When CuGaSe2 (I-42d) at ambient pressure is measured, the volume is 21.76 Å³/atom (293 K, diffraction).
Q: What does DFT-PBE give for chalcopyrite CuGaSe2 in I-42d (at 4 GPa)?
A: The volume is 22 Å³ per atom.

Q: What does r²SCAN+D3(BJ) give for AlB₅N₅P in P3m1, #156?
A: The volume is 9 Å³ per atom.

In experiments on unstrained Rb4Au7Sn2 (R-3m), the volume is 29.88 Å³/atom (diffraction).
Q: What does DFT-PBE give for Rb₄Au₇Sn₂ in R3̄m, #166 (+1.5% isotropic strain within the (112̄0) plane)?
A: The volume is 32 Å³ per atom.

Task: estimate the DFT-PBEsol result for ordered Ta₀.₂₅Nb₀.₇₅N in Pmm2, #25.
Answer: volume 11 Å³ per atom

Task: estimate the DFT-PBEsol result for ordered Sc₀.₅In₀.₅N in Cm, #8 (uniaxial strain ∥ [100]: -3.6%).
Answer: volume 12 Å³ per atom

Experiment gives unstrained ZnSe (F-43m) a volume of 22.55 Å³/atom (diffraction).
Task: estimate the DFT-PBE result for zinc-blende ZnSe in F4̄3m, #216 (+1% isotropic strain within the (001) plane).
Answer: volume 24 Å³ per atom

Q: What does DFT-PBEsol give for LiGa₂ in P6/mmm, #191?
A: The volume is 16 Å³ per atom.

Q: What does MACE-MPA-0 (machine-learned potential) give for TiNbO₄ in I4̄m2, #119?
A: The volume is 13 Å³ per atom.

Q: What does DFT-r2SCAN give for YCuOS in Pmm2, #25?
A: The volume is 17 Å³ per atom.

Task: estimate the PBE+D3(BJ) result for In₂GaAs₃ in Imm2, #44 (+1% isotropic strain within the (001) plane).
Answer: volume 27 Å³ per atom

Experimentally, unstrained SrMnO3 (P63/mmc) has a volume of 11.64 Å³/atom (diffraction).
Task: estimate the CHGNet 0.3.0 (machine-learned potential) result for alpha-SrMnO₃ in P6₃/mmc, #194 (uniaxial strain ∥ [11̄00]: +0.8%) (remark: not the ground state).
Answer: volume 12 Å³ per atom

Task: estimate the DFT (LDA) result for TiNbRu₄ in F4̄3m, #216.
Answer: volume 15 Å³ per atom